Simulation summary

| crystal | symmetry | functional | remark | result | measured |
|---|---|---|---|---|---|
| Li3MnNbO5 | P-1 | r²SCAN+U | - | maximum on-site magnetic moment 4.16 μB; J_s 0.00 T; FM stabilisation energy against the most favourable competing order -18 meV per magnetic atom | - |
| LiFeO2 | P41212 | GGA-PBE | - | maximum on-site magnetic moment 3.26 μB; J_s 0.00 T; FM stabilisation energy against the most favourable competing order -572 meV per magnetic atom | LiFeO2 (tetragonal, I41/amd): ordered moment = 4.5 μB (for Fe, 77 K) |
| V2Fe3Ni9P7 | P-6 | r²SCAN | the magnetic order is undecided | maximum on-site magnetic moment 2.07 μB; J_s 0.19 T; abs(P(E_F)) 9 %; FM stabilisation energy against the most favourable competing order -9 meV per magnetic atom | - |
| Cu2CoO4 | P-1 | r²SCAN | - | maximum on-site magnetic moment 0.50 μB; J_s 0.00 T; abs(P(E_F)) 0.0 %; FM stabilisation energy against the most favourable competing order -7 meV per magnetic atom | - |
| SrCrP | P4/nmm | r²SCAN | - | maximum on-site magnetic moment 3.52 μB; J_s 0.00 T; abs(P(E_F)) 0.0 %; FM stabilisation energy against the most favourable competing order -521 meV per magnetic atom | - |
| BeMnCrS4 | Pnma | r²SCAN | - | maximum on-site magnetic moment 3.76 μB; J_s 0.69 T; abs(P(E_F)) 100 %; FM stabilisation energy against the most favourable competing order 40 meV per magnetic atom | - |
| NdMnGe | Pnma | r²SCAN | 4f moments left out | maximum on-site magnetic moment 3.91 μB; J_s 0.00 T; abs(P(E_F)) 0.0 %; FM stabilisation energy against the most favourable competing order -63 meV per magnetic atom | ordered moment = 3.73 μB (for Mn, 2 K, powder neutron diffraction) |
| PrScSi | I4/mmm | GGA-PBE | 4f moments left out | maximum on-site magnetic moment 0.19 μB; J_s 0.11 T; abs(P(E_F)) 17 %; FM stabilisation energy against the most favourable competing order 2 meV per magnetic atom | - |
| ytterbium sesquioxide (Yb2O3) | Pmma | r²SCAN+rVV10 | - | maximum on-site magnetic moment 0.91 μB; J_s 0.00 T; FM stabilisation energy against the most favourable competing order -2 meV per magnetic atom | Yb2O3 (Ia-3): ordered moment = 1.86 μB (for Yb, 1.25 K, site II) |
| LiBaNpN3 | Cmcm | r²SCAN | - | maximum on-site magnetic moment 1.21 μB; J_s 0.00 T; FM stabilisation energy against the most favourable competing order -35 meV per magnetic atom | - |
| NaNiMnO4 | P2_1/m | r²SCAN+U | the magnetic order is undecided | maximum on-site magnetic moment 2.63 μB; J_s 0.59 T; FM stabilisation energy against the most favourable competing order 0.0 meV per magnetic atom | - |
| BaCo2(PO4)2 | P2_1/c | r²SCAN+U | - | maximum on-site magnetic moment 2.55 μB; J_s 0.00 T; FM stabilisation energy against the most favourable competing order -6 meV per magnetic atom | - |
| KMn2O4 | P21/m | GGA-PBE | - | maximum on-site magnetic moment 2.12 μB; J_s 0.64 T; abs(P(E_F)) 100 %; FM stabilisation energy against the most favourable competing order 4 meV per magnetic atom | - |
| Lu2Fe3Co | P6_3/mmc | r²SCAN | - | maximum on-site magnetic moment 2.63 μB; J_s 0.89 T; abs(P(E_F)) 7 %; FM stabilisation energy against the most favourable competing order 94 meV per magnetic atom | - |
| rhenium(V) fluoride (ReF5) | I4/m | r²SCAN+rVV10 | - | maximum on-site magnetic moment 0.84 μB; J_s 0.00 T; FM stabilisation energy against the most favourable competing order -70.4 meV per magnetic atom | - |
| Na5Mn6Pd12O36 | Cm | r²SCAN+U | the magnetic order is undecided | maximum on-site magnetic moment 3.32 μB; J_s 0.11 T; abs(P(E_F)) 100 %; FM stabilisation energy against the most favourable competing order -6 meV per magnetic atom | - |
| Ba2CrOsO6 | P-6m2 | r²SCAN+U | - | maximum on-site magnetic moment 2.27 μB; J_s 0.00 T | - |
| MnClF | P2_1/c | r²SCAN+U | - | maximum on-site magnetic moment 4.22 μB; J_s 0.00 T; FM stabilisation energy against the most favourable competing order -17 meV per magnetic atom | - |
| Sr2CuPdO4 | P21/m | r²SCAN | - | maximum on-site magnetic moment 0.51 μB; J_s 0.00 T; FM stabilisation energy against the most favourable competing order -101 meV per magnetic atom | - |
| Ta3ReNi2Si3 | Amm2 | r²SCAN | the magnetic order is undecided | maximum on-site magnetic moment 0.19 μB; J_s 0.02 T; abs(P(E_F)) 10 %; FM stabilisation energy against the most favourable competing order 1.3 meV per magnetic atom | - |
| Bi2CoFeO6 | Cm | r²SCAN+U | - | maximum on-site magnetic moment 3.71 μB; J_s 0.00 T; FM stabilisation energy against the most favourable competing order -150 meV per magnetic atom | - |
| iron(III) tellurate (Fe2TeO6) | P4_2/mnm | r²SCAN+rVV10 | - | maximum on-site magnetic moment 3.89 μB; J_s 0.00 T; FM stabilisation energy against the most favourable competing order -134 meV per magnetic atom | ordered moment = 4.19 μB (powder, for Fe, 4.2 K, neutron diffraction) |
| Mn2TaN3 | Cc | r²SCAN | - | maximum on-site magnetic moment 3.72 μB; J_s 0.00 T; FM stabilisation energy against the most favourable competing order -268.4 meV per magnetic atom | - |
| vanadium antimonate (VSbO4) | P-42_1m | r²SCAN | - | maximum on-site magnetic moment 1.50 μB; J_s 0.00 T; FM stabilisation energy against the most favourable competing order -8 meV per magnetic atom | - |
| β-cobalt dihydroxide | - | HSE | - | maximum on-site magnetic moment 2.65 μB; J_s 0.00 T; FM stabilisation energy against the most favourable competing order 1 meV per magnetic atom | - |
| FeTi2VO7 | P-1 | r²SCAN+U | the magnetic order is undecided | maximum on-site magnetic moment 3.85 μB; J_s 0.00 T; FM stabilisation energy against the most favourable competing order -75 meV per magnetic atom | - |
| Ni9As | P-1 | GGA-PBE | - | maximum on-site magnetic moment 0.48 μB; J_s 0.38 T; abs(P(E_F)) 69 %; FM stabilisation energy against the most favourable competing order 13 meV per magnetic atom | - |
| Cu3TiO4 | P-1 | r²SCAN | - | maximum on-site magnetic moment 0.61 μB; J_s 0.00 T | - |
| AgPbF8 | P2_1/c | GGA-PBE | - | maximum on-site magnetic moment 0.08 μB; J_s 0.01 T; abs(P(E_F)) 78 %; FM stabilisation energy against the most favourable competing order 3 meV per magnetic atom | - |
| MnBe2P2 | P-4m2 | r²SCAN+rVV10 | - | maximum on-site magnetic moment 3.95 μB; J_s 0.00 T; FM stabilisation energy against the most favourable competing order -205 meV per magnetic atom | - |
| cubic Laves phase NpRu2 | - | GGA-PBE | - | maximum on-site magnetic moment 3.21 μB; J_s 0.59 T; abs(P(E_F)) 36 %; FM stabilisation energy against the most favourable competing order 35 meV per magnetic atom | - |
| pyrochlore cadmium osmate | - | r²SCAN | - | maximum on-site magnetic moment 1.13 μB; J_s 0.00 T | ordered moment = 0.59 μB (cubic pyrochlore, powder, for Os, neutron diffraction) |